DFT results

## lithium strontium orthosilicate (Li$_2$SrSiO$_4$) (I$\bar{4}$2m)
HSE06 results
volume per atom: 11.2 Å³/atom

## B2 MnNi, +1.5% uniaxial strain along [111]
WC results
electronic DOS in a window of about ±0.2 eV centered on the Fermi energy: 0.784 states/eV per atom
average Fermi velocity: 3.242 10⁵ m/s
spin polarization P close to the Fermi level: -61.64 %
maximum local spin moment: 3.486 μ_B

## RbCaH3 (Pm-3m)
HSE06 results
calculated E$_g$ (direct): 4.460 eV

## Rb3LuBr6 (R-3)
HSE06+BSE results
remark: doubtful
E$_b$ (lowest direct exciton): 1.287 eV
energy of the lowest optically active exciton: 4.445 eV
BSE refractive index at 589 nm: 1.857

## SnSr$_2$SiGe (Pm)
vdW-DF3-opt2 results
calculated band gap E$_g$: 0.00 eV

## Co$_2$CaSi$_2$ (I4/mmm), -1.2% biaxial strain in the (001) plane
r²SCAN results
unit-cell edge length a: 3.819 Å
lattice parameter c: 9.979 Å
density: 4.885 g/cc
average nearest-neighbor distance: 2.391 Å
shortest center-to-vertex distance in the Si coordination polyhedron: 2.236 Å
d$_{max}$ from Si to its first coordination shell: 2.236 Å
measured: unstrained Co2CaSi2 (I4/mmm): a = 3.92, c = 9.92 Å

## Nb$_2$ScB$_4$ (Immm)
WC results
electronic DOS in a window of about ±0.2 eV centered on the Fermi energy: 0.230 states/eV per atom

## Cl (P21/c), at 4.5 GPa
QSGW results
calculated band gap E$_g$: 5.25 eV

## antiperovskite InSc$_3$N (Pm$\bar{3}$m), -3.6% uniaxial strain along [110]
HISS results
calculated band gap E$_g$: 0.00 eV

## Ba4AsBiO (I4mm)
SevenNet-l3i5 (machine-learned potential) results
volume per atom: 37.4 Å³/atom

## Zn$_2$CdMgS$_4$ (R3m)
PBEsol results
volume per atom: 21.3 Å³/atom

## InSnSeS (R3m)
PBEsol results
Debye temperature derived from elastic moduli: 158.9 K